DFT results

| compound | space group | case | functional | theoretical bandgap [eV] | experiment |
|---|---|---|---|---|---|
| orthorhombic CuSi$_{2}$N$_{3}$(110) | No. 36 | 14.2 Å film | HSE06 | 3.51 | - |
| SnO2 | - | (001) film, about 8 Å thick, with Nb for the outermost Sn | PBEsol | 0.00 | - |
| Zn6STe5 | P1 | - | PBEsol | 1.14 | - |
| w-BN | No. 186 | - | PBE0@PBE | 7.28 | BN (phase not stated): band gap = 6.4 eV (300 K, indirect) |
| Li8Ag4Bi3Sb | P-43m | - | AM05 | 0.00 | - |
| trigonal MgZn$_{2}$S$_{2}$Se(11$\bar{2}$0) | No. 156 | 5.9 Å film | PBE | 2.46 | - |
| 2H-WS$_{2}$ | - | - | HSE06@PBE | 1.47 | band gap = 1.35 eV (2H) |
| IrCoGeSi | P21 | (100) surface, 18.8 Å film | revPBE | 0.00 | - |